Computed values

HSE06 hybrid DFT predicts that AlRuO4 in No. 113 has a calculated least direct gap of 1.54 eV.

HSE06 hybrid DFT gives Ba2TeClF2 in No. 65 a calculated least direct gap of 2.39 eV.

HSE06 hybrid DFT predicts that copper(I) phosphate in No. 161 has a calculated least direct gap of 2.65 eV.

HSE06 hybrid DFT predicts that CuAlSiSe4 in No. 82 has a calculated least direct gap of 3.02 eV, a density of 4.50 g/cm³ and an energy above competing phases of 25 meV/atom. As measured, CuAlSiSe4 (tetragonal) has a density of 4.23 g/cm³.

HSE06 hybrid DFT predicts that RbAuI4 in No. 14 has a calculated least direct gap of 1.89 eV, a density of 4.83 g/cm³ and an energy above competing phases of -4 meV/atom.

r2SCAN meta-GGA gives IrSbTe in P213 a calculated least direct gap of 1.29 eV.

PBE0 gives aluminum oxyhydroxide in No. 31 a calculated least direct gap of 8.55 eV and a density of 3.55 g/cm³. When it is measured, the density is 3.533 g/cm³ (δ).

HSE06 hybrid DFT gives NaRaSeF in No. 129 a calculated least direct gap of 3.41 eV, a density of 5.58 g/cm³ and an energy above competing phases of 36 meV/atom.

HSE06 hybrid DFT predicts that MgSiSe3 in No. 136 has a calculated least direct gap of 3.36 eV.

HSE06 hybrid DFT gives Rb3ScNb2O8 in No. 164 a calculated least direct gap of 5.74 eV.

HSEsol gives Cs2MgBr2Cl2 in No. 62 a calculated least direct gap of 5.84 eV, a density of 3.38 g/cm³ and an energy above competing phases of 31 meV/atom.

r²SCANh gives strontium ferrate(VI) in No. 141 a calculated least direct gap of 2.81 eV and a density of 3.78 g/cm³.

HSE06 hybrid DFT predicts that beryllium silicon nitride in No. 6 has a calculated least direct gap of 6.14 eV, a density of 3.28 g/cm³ and an energy above competing phases of -136 meV/atom. In experiments on BeSiN2 (wurtzite, P63mc), the density is 3.24 g/cm³ (X-ray density).

r²SCAN0 predicts that rorisite (calcium fluorochloride) in No. 129 has a calculated least direct gap of 8.43 eV and a density of 3.08 g/cm³.

HSE06 hybrid DFT gives KAg2NbS4 in No. 121 a calculated least direct gap of 1.10 eV.

DFT (PBE) gives CsCuCl3 in Pbcn a calculated least direct gap of 0.71 eV. Experiment gives CsCuCl3 (hexagonal, P6122) an optical gap of 2.2 eV (film, 298 K, direct, UV-Vis Tauc plot).

r²SCAN0 predicts that lithium beryllium phosphate in No. 82 has a calculated least direct gap of 10.42 eV, a density of 2.74 g/cm³ and an energy above competing phases of 14 meV/atom.

HSE06 hybrid DFT gives LaCrSe3 in No. 62 a calculated least direct gap of 0.42 eV.

HSE06 hybrid DFT predicts that ordered Cs0.5Li0.5F in No. 227 has a calculated least direct gap of 7.97 eV.

HSE06 hybrid DFT predicts that Li6BN3 in No. 166 has a calculated least direct gap of 1.69 eV, a density of 1.66 g/cm³ and an energy above competing phases of 69 meV/atom.

HSE06 hybrid DFT gives bismuth selenobromide in No. 156 a calculated least direct gap of 1.87 eV. As measured, BiSeBr (Pnma) has a smallest direct gap of 1.54 eV (film, room-temperature photoluminescence peak).

r²SCAN+U+rVV10 gives Ca2Mn2AsCl5 in P-3m1 a calculated least direct gap of 1.49 eV.

r2SCAN meta-GGA predicts that Na2CuO2 in No. 71 has a calculated least direct gap of 0.31 eV.

HSE06 hybrid DFT predicts that CuScSiSe4 in No. 82 has a calculated least direct gap of 2.41 eV.

DFT (PBE) gives ZrAuIn in F-43m a calculated least direct gap of 0.51 eV.

HSE06 hybrid DFT gives TlPbLuF6 in P-6 a calculated least direct gap of 3.89 eV, a density of 8.62 g/cm³ and an energy above competing phases of 50 meV/atom.

HSE06+D3 predicts that MgH2SO4F2 in P21/m has a calculated least direct gap of 8.28 eV, a density of 2.28 g/cm³ and an energy above competing phases of 45 meV/atom.

HSE06 hybrid DFT gives BiCuS2 in R-3m a calculated least direct gap of 1.54 eV. In experiments on BiCuS2 (Pnma), the band gap is 1.65 eV.

r2SCAN meta-GGA predicts that PtTcF8 in C2 has a calculated least direct gap of 1.76 eV.

r2SCAN meta-GGA predicts that Y2Mn3N4 in No. 2 has a calculated least direct gap of 0.66 eV.

PBE+U gives TlNiF6 in P-1 a calculated least direct gap of 1.21 eV.

r²SCAN+rVV10 gives AuI in P-31m a calculated least direct gap of 1.35 eV.